Computed values

When bulk Janus 2H-MoSeS is calculated with DFT (r2SCAN), the m*$_{DOS}$,e is 4.50 m0, the minimum directional electron effective mass is 0.60 m0, the effective electron mass m$_{n}$* in the direction of largest mass is 1.80 m0, the splitting between the lowest and next conduction bands at the conduction band minimum is 0.58 eV, the hole density-of-states effective mass is 0.93 m0 and the smallest principal effective mass of holes is 0.92 m0. When Pt$_{3}$Ti$_{4}$ [#123] (wavelength: 633, thickness: 10) is calculated with DFT (PBEsol), the metric chroma (C*) is 7, the flat-surface solar absorptance is 37 %, the T$_{vis}$ (daylight, 10 nm thick film) is 28 %, the hyperbolic bandwidth is 0.00 eV and the reflectance contrast between polarisations at 633 nm is 2 points. When In$_{2}$N [#156] is calculated with r2SCAN+rVV10, the density ρ is 7.01 g/cm3, the energy above the convex hull of competing phases is 58 meV per atom, the E$_{coh}$ per atom is 3.41 eV per atom and the D(E$_{F}$) is 0.23 per eV per atom. As measured, VIn2O5 (Pnma) has a volume of 11.62 Å³/atom (diffraction). When VIn$_{2}$O$_{5}$ [#62] is calculated with DFT (r2SCAN), the V/N is 12 Å^3/atom.